Computed values

Within DFT (PBE), orthorhombic AuAgS (space group #63) ((001) biaxial strain, ε = +1.5%) is found to have a calculated band gap of 0.43 eV.

Within GFN1-xTB (tight binding), monoclinic Si₈C₅Ge₃ (space group #8) (uniaxial strain ∥ [001]: +2.4%) is found to have a calculated band gap of 0.00 eV.

Within DFT (PBEsol), perovskite-type rubidium niobate (space group #38) (+2% biaxial (001) strain at constant perpendicular cell length) is found to have a strain-induced change in total energy of 10.34 meV per atom and a mean in-plane normal stress in the tension-positive convention of 6.168 GPa.

Within DFT (PBEsol), orthorhombic Cs₂Ge₂Cl₅Br (space group #65) is found to have a cell volume per atom of 29.1 Å³ per atom.

Within MACE-MPA-0 (machine-learned potential), rhombohedral NiRuSi₄ (space group #166) is found to have an elastic constant C44 of 21.35 GPa, a Hill-averaged Poisson ratio of 0.443, a longitudinal sound speed in the polycrystalline material of 5.830 km s⁻¹, a polycrystalline shear wave velocity of 1.861 km s⁻¹ and a θD from the mean sound velocity of 259.5 K.

Within DFT (PBEsol), monoclinic PbSbS₂Br (space group #12) (uniaxial strain ∥ [100]: -1%) (remark: without LO-TO splitting) is found to have a highest optical phonon frequency at Γ of 285 cm^-1.

Within DFT (PBE), orthorhombic Ti₂ZrSi₂Ge (space group #65) (uniaxial strain ∥ [100]: +0.75%) is found to have a cell volume per atom of 16.4 Å³ per atom.

orthorhombic AgPtMo₂ (space group #25) (uniaxial strain ∥ [010]: -3.6%) was studied in PET-OMat-S (machine-learned potential), where its strain-induced change in total energy equals 20.09 meV per atom and its stress along the uniaxial loading direction (positive for tension) equals -11.38 GPa.

rhombohedral SnCu₂GeO₆ (space group #146) was studied in DFT (PBEsol), where its highest spin moment of any atom equals 0.653 Bohr magnetons.

trigonal HfSi₄C₅ (space group #156) was studied in DFT-LDA, where its calculated band gap equals 1.13 eV.

Within DFT (PBE), monoclinic Pd₂TaHfSi₄ (space group #6) (+2% biaxial (100) strain at constant perpendicular cell length) is found to have a density of states within about 0.2 eV of the Fermi energy of 0.312 states/eV per atom, a strain-induced change in total energy of 11.12 meV per atom and a mean in-plane normal stress in the tension-positive convention of 5.350 GPa.

Within DFT (PBEsol), In3GaPAs3 (space group Pm) (+1.2% biaxial strain in the (100) plane) is found to have a cell volume per atom of 26.3 Å³ per atom.

cubic Sn₂In₂O₇ (space group #227) was studied in GLLB-SC, where its average electron effective mass equals 0.23 m0.

Within mBJ, tetragonal zinc(II) fluoride (uniaxial strain ∥ [100]: +0.8%) is found to have a direction-averaged hole mass mh (harmonic mean) of 2.774 m0.

SrHfC3N6 (space group R3) (+1.5% shear strain between [0001] and [1-100]) was studied in DFT (PBEsol), where its strain-induced change in total energy equals 0.261 meV per atom and its shear stress τ equals 0.343 GPa.

rutile-type silicon(IV) oxide was studied in rigid-ion Morse (force field), where its cell volume per atom equals 8.4 Å³ per atom. As measured, it has a volume of 7.75 Å³/atom (diffraction).